Simulation summary

B₂Co₃Y (P6/mmm, No. 191) by r2SCAN => enthalpy of formation -0.40 eV atom⁻¹
BaGeSi (P2₁3, No. 198), pH: 7 by a Pourbaix diagram (r²SCAN, with tabulated energies of ions and oxides) => aqueous decomposition free energy ΔG_pbx at 1.23 V and pH 7 6.92 eV atom⁻¹, proportion of atoms other than O and H forming aqueous or gaseous species at 1.23 V and pH 7 100 %, Pilling–Bedworth ratio for the O-containing solids formed at pH 7 and 1.23 V 0.0
Ca₂Ir (Fm3̄m, No. 225), (111) face by r2SCAN => work function 2.55 eV
N₄O₃Si₃Y₂ (P2₁, No. 4) by G0W0 with the Bethe-Salpeter equation (from r²SCAN) => energy of the lowest-lying direct excitonic state at the G₀W₀+BSE level 5.21 eV, computed Eb of the optical-gap exciton 0.66 eV
Pt₂Te₃ (R3̄m, No. 166) by r2SCAN => enthalpy of formation -0.42 eV atom⁻¹
Cu₃NaO₂ (Ibam, No. 72) by r²SCAN+U => compression modulus 86 GPa
Zr8O2N3 (C2/m), (111) surface by r2SCAN => surface energy per unit area 1.77 J/m2
KAsO₃ (potassium metaarsenate) (P2₁2₁2₁, No. 19), (001) face by r2SCAN => surface energy per unit area 0.15 J/m2